Ag7Ga in Fmmm by r2SCAN -> ρ_calc 10.02 g/cc, mean NN distance 2.855 Å, a-axis length 5.794 Å, b 8.176 Å, length of lattice vector c 11.54 Å, ⟨dNN⟩ (Ga site, 12-fold coordination) 2.879 Å
chalcopyrite cadmium germanium phosphide in I4̄2d, I4̄2d configuration by PET-OMAD-S (machine-learned potential) -> V/N 22.1 Å³/atom [measured: CdGeP2 (I-42d): volume = 22.15 Å³/atom (diffraction)]